Simulation summary

| Crystal | Symmetry | System | Functional | Remark | Result | lab value |
|---|---|---|---|---|---|---|
| Ti6TaSiC4 | P-6m2, #187 | - | HSE12s | - | calculated band gap 0.00 eV | - |
| ordered Ga0.2Sc0.8N | Imm2, #44 | - | PBEsol | - | ΔEf -1.44 eV/atom | - |
| BaScSiF | P4/nmm, #129 | +1.5% biaxial strain parallel to (100), zero out-of-plane strain | PBEsol | - | ΔE vs. the undeformed cell 3.397 meV per atom; mean in-plane stress σ∥ (positive = tensile) 1.449 GPa | - |
| β-YDS | - | - | r2SCAN | - | volume 13.0 Å³/atom | volume = 12.92 Å³/atom (280 K, diffraction) |
| NbRu3Si2 (niobium ruthenium silicide) | P4/mmm, #123 | - | SevenNet-l3i5 (machine-learned potential) | - | ω_max(Γ) of the simulation cell 358.9 1/cm | - |
| Sn2HfF8 | C2/m | - | HSE06 | - | calculated minimum vertical band gap 5.167 eV; hole effective mass (harmonic mean over directions) 1.079 m_0 | - |
| CdZn4Se4Te | R3m, #160 | (11-20) biaxial strain, ε = -0.8% | Stillinger-Weber (force field) | - | ΔE vs. the undeformed cell 1.141 meV per atom; mean in-plane stress σ∥ (positive = tensile) -0.933 GPa | - |
| K3Sr3P2Sb | P-62m, #189 | - | mBEEF | doubtful | hole effective mass (harmonic mean over directions) 1.177 m_0 | - |
| Au3Ni | P63/mmc | - | HSE06 | - | electronic DOS in a window of about ±0.2 eV centered on the Fermi energy 0.331 states/eV per atom | - |
| WCo2Ni | P4/mmm | - | HSE06 | - | electronic DOS in a window of about ±0.2 eV centered on the Fermi energy 0.223 states/eV per atom; average Fermi velocity 4.547 10⁵ m/s | - |
| intermetallic Hf2ZrRh | P4/mmm, #123 | under uniaxial strain of -0.8% in the [110] direction | r2SCAN+SOC | - | electronic DOS in a window of about ±0.2 eV centered on the Fermi energy 0.875 states/eV per atom; average Fermi velocity 3.453 10⁵ m/s; ΔE vs. the undeformed cell 0.484 meV per atom; uniaxial stress (tension positive) -1.061 GPa | - |
| Sr4ZnIn | P4/mmm | -2.4% uniaxial strain along [001] | SevenNet-0 (machine-learned potential) | without LO-TO splitting | highest Γ-point phonon frequency 97 1/cm | - |
| TaNiCu4 | F-43m | - | TM | - | electronic DOS in a window of about ±0.4 eV centered on the Fermi energy 0.489 states/eV per atom | - |
| CuCd2GaSe4 (copper cadmium gallium selenide) | I-42m, #121 | - | HSE06 | - | calculated band gap 1.32 eV | - |
| GeBi2Te4 | R-3m, #166 | under uniaxial strain of -0.5% in the [0001] direction | rVV10 | - | calculated minimum vertical band gap 0.478 eV | unstrained GeBi2Te4 (R-3m): optical gap = 0.23 eV (298 K) |
| delta-TaNO | - | +1.5% biaxial strain parallel to (001), zero out-of-plane strain | r2SCAN | - | frequency of the lowest Γ-point optical mode (negative values denote imaginary frequencies) 80.62 1/cm; ⟨ε∞⟩ 6.710; polarization-averaged long-wavelength refractive index 2.590 | - |
| intermetallic BaMg2AgIn | I4mm, #107 | - | PBEsol | - | (ρλ)_ab 11.15 10⁻¹⁶ Ω m²; c-axis resistivity–mean free path product 17.77 10⁻¹⁶ Ω m²; Poisson's ratio (Hill) 0.360; polycrystalline P-wave velocity 3.314 km/s; transverse sound velocity vt of the polycrystalline aggregate 1.548 km/s; Debye temperature (elastic) 172.1 K | - |
| Au2GeTe3 | Imm2, #44 | - | TPSS | - | electronic DOS in a window of about ±0.2 eV centered on the Fermi energy 0.251 states/eV per atom | - |
| Pd4AuCuSn2 | Amm2 | - | WC | - | electronic DOS in a window of about ±0.2 eV centered on the Fermi energy 0.454 states/eV per atom | - |
| MgCu2SiSSe3 | Cm, #8 | - | MACE-MPA-0 (machine-learned potential) | - | G_VRH 21.70 GPa; VRH Young's modulus 58.31 GPa; Poisson's ratio (Hill) 0.343; polycrystalline P-wave velocity 4.602 km/s; transverse sound velocity vt of the polycrystalline aggregate 2.248 km/s; Debye temperature (elastic) 269.6 K | - |
| Zr4Ta4Si3Ge | Amm2, #38 | - | PET-MAD-S 1.6 (machine-learned potential) | - | ΔEf -0.74 eV/atom | - |
| C2Br4S2 | P2_1/c, #14 | - | mBEEF | - | average electron effective mass 2.36 m_0 | - |
| intermetallic Zr5TaAu2 | P-4m2, #115 | - | rev-vdW-DF2 | - | electronic DOS in a window of about ±0.2 eV centered on the Fermi energy 0.903 states/eV per atom | - |
| VMoSe4 | P-6m2 | - | LDA | without LO-TO splitting | highest Γ-point phonon frequency 347 1/cm | - |